First-principles data

DFT-PBEsol gives MgHgZn2Te4 in R3m a bulk modulus of 43 GPa. DFT-PBEsol predicts that PdPt₅ in Cmmm (+4.5% shear strain between [001] and [100]) has a density of states within about 0.2 eV of the Fermi level of 1.716 states/eV per atom, an energy relative to the unstrained cell of 7.818 meV/atom and a shear stress of 3.878 GPa. DFT-r2SCAN predicts that Ga₂AuLa in R3̄m has a lowest optical phonon at the zone centre (negative if imaginary) of 72.15 cm⁻¹. DFT-r2SCAN predicts that AlIn3P3Sb in Pm has a highest zone-centre vibration of the computed cell of 417.2 cm⁻¹ and an energy of mixing from In4P3Sb and Al4P3Sb in the Pmm2 structure of 6.801 meV/atom. DFT-HSE06 predicts that Sn₄AuNi in P4/mmm has a calculated band gap of 0.0 eV. optB86b-vdW predicts that BaAs in P6̄2m (remark: doubtful: it includes the strain energy of another functional's geometry) has a formation energy of -1.1 eV/atom. DFT-HSE06 predicts that Al₄InN₄As in R3m has a lowest optical phonon at the zone centre (negative if imaginary) of 68.45 cm⁻¹. DFT-HSE06 predicts that SnNi₂ in Fd3̄m has a lowest optical phonon at the zone centre (negative if imaginary) of -42.19 cm⁻¹. DFT-HSE06 gives β-Si₃N₄ a calculated band gap of 5.8 eV. Measurements on Si3N4 (amorphous) find a band gap of 5.0 eV (approximate value). DFT-r2SCAN gives Heusler SnPd₂Y (at 7.5 GPa) a volume of 18 Å³/atom. Measurements on SnPd2Y (Fm-3m) at ambient pressure find a volume of 18.81 Å³/atom (diffraction). DFT-PBEsol predicts that CdNaRbS₂ in I4̄m2 has a bulk modulus of 23 GPa. r²SCAN+rVV10 predicts that FeNiS₂ in P4̄m2 (remark: doubtful) has a shear modulus (Hill average) of 15.50 GPa, a Young's modulus (Hill average) of 39.90 GPa, a highest zone-centre vibration of the computed cell of 358.9 cm⁻¹ and a Poisson's ratio (Hill average) of 0.287. PET-OMat-S (machine-learned potential) gives Ga4P2AsSb in P3m1 (on the lattice of Al4P2AsSb) a lowest optical phonon at the zone centre (negative if imaginary) of 36.29 cm⁻¹. DFT-r2SCAN predicts that SnGe₅ in P4̄m2 (remark: without LO-TO splitting) has a highest zone-center phonon of 280 cm-1. B3PW91 gives wurtzite BeO (-0.75% uniaxial strain along [0001]) a calculated smallest direct gap of 9.869 eV. As measured, unstrained BeO (P63mc) has a band gap of 10.6 eV. SevenNet-l3i5 (machine-learned potential) gives Al₂GeS in I4̄2d (-1% biaxial strain in the (110) plane) a volume of 23 Å³/atom.